Within DFT-r2SCAN, Fe3Ge [I4/mmm] is found to have a max. atomic moment of 2.76 μ_B, a saturation magnetic polarisation Js of 1.85 T, an abs(P(EF)) of 17 % and an energy advantage of parallel spin alignment over the best alternative arrangement of 103 meV per magnetic atom. Measurements on Fe3Ge (Pm-3m) find an ordered moment of 2.2 μB (for Fe, magnetization and Mossbauer spectroscopy). Measurements on Fe3Ge (hexagonal D0_19 (ε), P63/mmc) find a saturation moment per atom of 1.65 μB (0 K).

Within HSEsol, InSn2I5 [I4/mcm] is found to have a ΔEf of -0.50 eV/atom.

Tl2InTaS5 [P2_1] was studied in DFT-r2SCAN, where its calculated density equals 6.53 g/cm^3, its formation energy with respect to competing phases equals 42 meV/atom, its cohesive energy (E_coh) equals 4.06 eV/atom and its Fermi-level density of states equals 0.16 per eV per atom.

Within DFT-r2SCAN, Rh3F4 [P-1] is found to have an atomic volume of 12.3 Å^3/atom.

CuTiTaO5 [C2/m] was studied in DFT-r2SCAN, where its atomic volume equals 14.3 Å^3/atom.

Within r2SCAN+rVV10, the (310) surface of NaCdInBi2 [P2/m] is found to have a surface energy σ of 0.42 J/m².

LaBiFe4O9 [Pmc2_1] was studied in r2SCAN+U, where its net magnetic moment μ equals 0.00 Bohr magnetons per atom.

Within DFT-r2SCAN, the (010) surface of Co3NiAlSi3 [Pm] is found to have a surface energy σ of 2.07 J/m².

Mg2NiB2 [P4/mbm] was studied in DFT-r2SCAN, where its atomic volume equals 11.2 Å^3/atom.

Within r2SCAN+U+rVV10, AgCrF7 [P2_1/m] is found to have a net magnetic moment μ of 0.00 Bohr magnetons per atom.

MgAl2GeN4 [Pmn21] was studied in DFT-r2SCAN, where its ΔEf equals -1.18 eV/atom.

Within PBEsol+DMFT at 600 K, Co2VO6 [P-31m] (double counting: following, bands: pbesol, kelvin: 600) is found to have a magnetic-ion contribution to the states at the poorer edge of the DMFT gap (0 if there is no gap or a wide band sets it) of 0.00 %.

Within r2SCAN+rVV10, D03 tricopper antimonide is found to have a ΔEf of 0.20 eV/atom. As measured, Cu3Sb (phase not stated) has a formation enthalpy of -2.5 kcal/mol (298 K).

Within DFT-r2SCAN, Mg3HfO5 [P-1] is found to have a net magnetic moment μ of 0.00 Bohr magnetons per atom.

Within the learned potential PET-MAD, at its own relaxed structure and not DFT's, Nb2CS [P4/nmm] is found to have a V0 (MLIP-relaxed structure) of 14.30 Å^3/atom, a MLFF-predicted E_form after MLFF relaxation of -0.872 eV/atom and a formation energy with respect to competing phases, with relaxations and energies from the same ML interatomic potential of 86 meV/atom.

Within PBEsol+DMFT at 600 K with a fixed double counting, V4MoS8 [Cm] (double counting: fixed, kelvin: 600) is found to have a magnetic-ion contribution to the states at the poorer edge of the DMFT gap (0 if there is no gap or a wide band sets it) of 0.00 %.

Within DFT-r2SCAN, GeN [P21/m] is found to have a net magnetic moment μ of 0.00 Bohr magnetons per atom.

AgPtAuO2 [P2/m] was studied in DFT-r2SCAN, where its calculated density equals 11.00 g/cm^3, its formation energy with respect to competing phases equals 201 meV/atom, its cohesive energy (E_coh) equals 3.74 eV/atom and its Fermi-level density of states equals 0.10 per eV per atom.

Within DFT-r2SCAN, Ti3Cr3GaGe2 [P-6] is found to have a calculated density of 6.29 g/cm^3, a formation energy with respect to competing phases of 82 meV/atom, a cohesive energy (E_coh) of 4.27 eV/atom and a Fermi-level density of states of 0.52 per eV per atom.

Within DFT-r2SCAN, ScMn3Si [Pm] is found to have a calculated density of 4.99 g/cm^3, a formation energy with respect to competing phases of 42 meV/atom, a cohesive energy (E_coh) of 4.04 eV/atom and a Fermi-level density of states of 0.69 per eV per atom.

Within DFT-r2SCAN, Ni7Cu [Fm-3m] is found to have a calculated density of 9.29 g/cm^3, a formation energy with respect to competing phases of 28 meV/atom, a cohesive energy (E_coh) of 4.53 eV/atom and a Fermi-level density of states of 1.11 per eV per atom.

Within DFT-r2SCAN, Ti3NbGe2 [Pmm2] is found to have a ΔEf of -0.66 eV/atom.

Within DFT-r2SCAN, SrRhAl [P4/nmm] is found to have an atomic volume of 27.5 Å^3/atom.

CoPdSn [P4/nmm] (NSP calculation) was studied in DFT-r2SCAN, where its calculated density equals 9.90 g/cm^3, its cohesive energy (E_coh) equals 4.00 eV/atom and its Fermi-level density of states equals 1.093 per eV per atom.